Formula; Symmetry; Case; Functional; Remark; Result; expt.
cinnabar CdTe; #152; +1.5% shear strain between [11-20] and [1-100]; B3PW91; doubtful; computed min. direct gap 1.339 eV; unstrained CdTe (F-43m): band gap = 1.44 eV
BaBi2S6; #162; -; DFT (LDA); -; computed min. direct gap 0.306 eV; -
cubic double perovskite Pb2InNbO6; -; -; DFT-HSE06; -; "computed min. direct gap 3.722 eV; mh* (harmonic average over directions) 0.519 m₀"; -
ZnAl2HfN4; #121; -; DFT-HSE06; -; computed min. direct gap 4.496 eV; -
Sc2H2FBr3; #156; +4.5% shear strain between [11-20] and [0001]; GW (G0W0 from r2SCAN); -; computed min. direct gap 5.034 eV; -
Zr4SnS7Se3; P3m1; -; HSE06+D3(BJ); -; computed min. direct gap 1.835 eV; -
C3H3IN2O3; P21/m; at 1.5 GPa; rVV10; -; computed min. direct gap 2.361 eV; -
Ba2SnO2Se2; #11; -; DFT-r2SCAN; -; computed min. direct gap 2.039 eV; -
HfFeRhAl; F-43m; -; r2SCAN-L; doubtful: the gap is so narrow that the bands may be crossed or inverted; computed min. direct gap 0.117 eV; -
ScNaS2O8; #12; -; DFT-HSE06; -; "computed min. direct gap 6.114 eV; median energy of optical transitions 13.86 eV"; -
BeCdZnSe3; #44; -1.2% uniaxial strain along [010]; DD-r2SCANH; -; computed min. direct gap 2.690 eV; -
orthorhombic perovskite CaZrO3; -; +1.6% uniaxial strain along [010]; LDA (VWN); -; computed min. direct gap 3.968 eV; -
BeZnHg3Te5; #6; -3% biaxial strain in the (001) plane; PBE0; -; computed min. direct gap 1.331 eV; -
C4H12F4O2Se2Sn2; P-1; -; SCAN+rVV10; -; computed min. direct gap 4.206 eV; -
Li2PbSnS2Se2; #3; -; DFT-HSE06; -; computed min. direct gap 2.812 eV; -
TiP2O6F2; #147; at 1 GPa; HSE06+D3; -; computed min. direct gap 4.580 eV; -